| Compound | Symmetry | Case | Functional | Remark | Result | observed |
|---|---|---|---|---|---|---|
| orthorhombic TaNb$_{2}$VN$_{4}$ | Pmm2, No. 25 | - | DFT-PBEsol | - | formation energy per atom -1.34 eV per atom | - |
| trigonal CaLaNi$_{2}$Pb$_{2}$ | P-3m1, No. 164 | - | DFT-PBEsol | without LO-TO splitting | highest phonon wavenumber at q = 0 (without LO–TO splitting) 199 1/cm | - |
| hexagonal silver bifluoride | P6$_{3}$/mmc, No. 194 | - | DFT-HSE06 | - | C13 35.05 GPa; C33 60.38 GPa; C44 4.22 GPa; Poisson's ratio from the Hill-averaged bulk and shear moduli 0.429; polycrystalline longitudinal elastic wave velocity v$_{l}$ 3.292 km s⁻¹ | - |
| NbMo3Se7Te | P3m1 | +1% biaxial strain in the (0001) plane | r2SCAN+D3(BJ) | doubtful: the average over energy may be far from the value at the Fermi level itself, and can even change the other way | mean density of states in a window of roughly ±0.4 eV centred on E$_{F}$ 0.243 states/eV per atom | - |
| trigonal Ga$_{2}$Al$_{4}$AsBi$_{5}$ | P3m1, No. 156 | - | PET-OMAD-S (machine-learned potential) | - | formation energy per atom 0.04 eV per atom | - |
| Cs2NaSmCl6 | Fm-3m | at 8 GPa | MACE-MPA-0 (machine-learned potential) | - | atomic volume 26.4 Å^3/atom | - |
| orthorhombic RuAgCo | Pmm2, No. 25 | - | vdW-DF2 | - | mean density of states in a window of roughly ±0.2 eV centred on E$_{F}$ 1.320 states/eV per atom; spin polarization around the Fermi energy -51.28 %; max. atomic spin moment m$_{s}$ 1.755 Bohr magnetons | - |
| tetragonal Zr$_{5}$Au$_{3}$ | P4/mmm, No. 123 | - | DFT (LDA) | - | mean density of states in a window of roughly ±0.2 eV centred on E$_{F}$ 0.767 states/eV per atom | - |
| bcc antimony | - | - | DFT-r2SCAN | - | atomic volume 26.9 Å^3/atom | Sb (R-3m): volume = 30.14 Å³/atom (diffraction) |
| rhombohedral CaBi$_{2}$ZrO$_{6}$ | R3, No. 146 | - | DFT-r2SCAN | - | electron effective mass m* 0.93 m_e | - |
| orthorhombic Pt$_{5}$Cu$_{2}$Al$_{7}$ | Cmmm, No. 65 | biaxially strained by -1.6% in the (001) plane | DFT-r2SCAN | - | mean density of states in a window of roughly ±0.4 eV centred on E$_{F}$ 0.228 states/eV per atom; average in-plane stress (tensile positive) -3.184 GPa | - |
| orthorhombic C$_{4}$H$_{5}$NO$_{3}$ | P2$_{1}$2$_{1}$2$_{1}$, No. 19 | - | MS1 | doubtful | orientationally averaged effective hole mass (harmonic average) 8.121 m_e | - |
| Ca2H3Br | P-3m1 | -0.8% uniaxial strain along [0001] | DFT-HSE06 | - | atomic volume 15.1 Å^3/atom | - |
| monoclinic BaCF | C2/m, No. 12 | +1.5% shear deformation between [100] and [010] | N12 | doubtful | electron effective mass m* 0.96 m_e | - |
| orthorhombic CuSbTe$_{3}$ | Cmc2$_{1}$, No. 36 | - | DFT-r2SCAN | doubtful: the gap is so narrow that the bands may be crossed or inverted | calculated E$_{gap}$ 0.13 eV | - |
| monoclinic MgBi$_{2}$O$_{4}$ | C2/m, No. 12 | pressure: 4.5 GPa | LAK | - | orientationally averaged effective hole mass (harmonic average) 0.904 m_e | - |
| CTe2 | R-3c | at 1 GPa | r2SCAN+D3(BJ) | - | atomic volume 31.1 Å^3/atom | - |
| tetragonal YHfPt$_{6}$ | P4/mmm, No. 123 | - | AM05 | doubtful: it includes the strain energy of another functional's geometry | formation energy per atom -1.05 eV per atom | - |
| tetragonal CuFeBi | P4/nmm, No. 129 | +0.8% [001] uniaxial strain | DFT-HSE06 | - | calculated E$_{gap}$ 0.00 eV | - |
| rhombohedral Ba$_{3}$Sc$_{4}$O$_{9}$ | R-3, No. 148 | -3% biaxial strain parallel to (0001), zero out-of-plane strain | rigid-ion Morse (force field) | - | total energy per atom referenced to zero strain 29.38 meV/atom; average in-plane stress (tensile positive) -11.58 GPa | - |
| tetragonal GdPdSn$_{2}$ | P4/nmm, No. 129 | - | DFT-r2SCAN | - | atomic volume 23.5 Å^3/atom | - |
| Sc2Se2Te | Immm | +1% biaxial strain in the (001) plane | DFT-HSE06 | - | calculated E$_{gap}$ 1.55 eV | - |
| V2WFe | Fm-3m | - | BLYP | - | mean density of states in a window of roughly ±0.2 eV centred on E$_{F}$ 0.696 states/eV per atom; Voigt–Reuss–Hill shear modulus 92.65 GPa; VRH-averaged elastic modulus E 243.0 GPa; C11 387.5 GPa; C12 128.7 GPa; C44 73.89 GPa | - |
| V6CrGe | Pm-3 | +2.4% uniaxial strain along [001], other dimensions held | DFT-r2SCAN | - | mean distance to the closest neighbouring atom 2.381 Å; shortest V–neighbor distance in the first coordination shell 2.273 Å; largest V–ligand distance in the first coordination shell 2.932 Å | - |